How well do first-principles methods describe Pb3Cr2(PO4)4 (P21/c)?

### Volume
| source | value | notes |
|---|---|---|
| r2SCAN+U | 13.42 Å³/atom | calculated |
| experiment | 13.24 Å³/atom | 293 K, diffraction |